DFT results

LAK run on V₄C (Pm-3m) finished: density of electronic states g(E) within roughly 0.2 eV on either side of the Fermi level = 1.116 states/eV per atom
PBEsol run on TaNb2AsO10 (P4mm) finished: hole effective mass (harmonic mean over directions) = 1.411 m_0
PBE run on V6Cu2CO (P4/mmm), +1.5% biaxial strain in the (001) plane finished: a = 3.984 Å, unit-cell parameter c = 7.746 Å, calculated density = 6.222 g/cm3, mean nearest-neighbor separation = 2.126 Å, shortest O nearest-neighbour distance = 1.934 Å, longest O bond length in the first coordination shell = 1.992 Å
LDA run on MgZnSe₂ (P3m1) (remark: without LO-TO splitting) finished: highest Γ-point phonon frequency = 305 1/cm
revTPSS run on Zn3CdBr8, sheet finished: electron affinity = 3.44 eV
SCAN run on SnCdSSe, free-standing 2D crystal, in the SnGeSSe lattice (remark: doubtful) finished: work function = 3.67 eV
PBEsol run on SiGe (P3m1) finished: formation enthalpy = 0.03 eV/atom
HSE06 run on PrBi₂O₄I (P4/mmm), P = 12 GPa finished: total magnetic moment per atom = 0.25 Bohr magnetons per atom
vdW-DF-cx run on Fe₅Co₂PdNi₂ (P4/mmm) finished: total magnetic moment per atom = 1.87 Bohr magnetons per atom
PBEsol+D3 run on InGa₂Bi₃ (P3m1), (0001) biaxial strain, ε = -0.8% finished: density of electronic states g(E) within roughly 0.2 eV on either side of the Fermi level = 0.113 states/eV per atom
PBEsol run on RbCeOSe (Pmm2), (001) biaxial strain, ε = +1.2% finished: a = 4.001 Å, lattice parameter b = 5.483 Å, unit-cell parameter c = 5.587 Å, calculated density = 4.343 g/cm3, mean nearest-neighbor separation = 2.558 Å, shortest O nearest-neighbour distance = 2.188 Å
r2SCAN run on CuMnP (P4/nmm), +2.4% uniaxial strain parallel to [100] finished: total magnetic moment per atom = 0.00 Bohr magnetons per atom
LDA run on Ga2TeSe (P3m1), -0.8% biaxial strain in the (0001) plane finished: calculated band gap = 0.41 eV; vs experimental value: GaTe0.5Se0.5 (alloy, monoclinic, C2/m): band gap 1.8 eV (nanostructure, photoluminescence)
revPBE+D3(BJ) run on GaAlB₂N₄ (P3m1) finished: density of electronic states g(E) within roughly 0.2 eV on either side of the Fermi level = 0.357 states/eV per atom
LDA run on ScAlN2 (Cm), on the lattice of ScGaN2 finished: mean nearest-neighbor separation = 1.951 Å, avg. NN distance at the Al site (4 neighbors) = 1.948 Å
r2SCAN+D4 run on rock-salt CaTe (Fm-3m), at 0.5 GPa finished: atomic volume = 31.7 Å3/atom; vs experimental value: CaTe (Fm-3m) at ambient pressure: volume 31.93 Å³/atom (diffraction)
rev-vdW-DF2 run on tetragonal PbTiO₃ (P4mm) finished: bulk modulus B_0 = 81 GPa; vs experimental value: bulk modulus 88 GPa (tetragonal perovskite, single crystal, Brillouin light scattering)
PBEsol run on Cs₂CuGaCl₆ (P-3m1) (remark: without LO-TO splitting) finished: highest Γ-point phonon frequency = 279 1/cm
PBEsol run on TiTaMoCo₉ (P4mm) finished: density of electronic states g(E) within roughly 0.4 eV on either side of the Fermi level = 1.044 states/eV per atom
PBE run on FeIrP (Amm2), (001) biaxial strain, ε = -3% finished: a = 3.557 Å, lattice parameter b = 10.20 Å, unit-cell parameter c = 6.239 Å, calculated density = 12.28 g/cm3, mean nearest-neighbor separation = 2.245 Å, shortest Ir nearest-neighbour distance = 2.253 Å
WC run on HfTi2VO8 (P2), +0.8% biaxial strain in the (010) plane finished: maximum atom-resolved spin moment = 0.916 μB
MS2 run on Ti3AlB (Pm-3m) finished: density of electronic states g(E) within roughly 0.2 eV on either side of the Fermi level = 0.571 states/eV per atom
PBE run on Pt₂Ru₂GeSi (R3m) finished: calculated band gap = 0.00 eV
r2SCAN+D4 run on wurtzite AlSb, (11-20) biaxial strain, ε = -1% finished: strain energy = 2.225 meV per atom, average in-plane normal stress (+ tensile, − compressive) = -1.204 GPa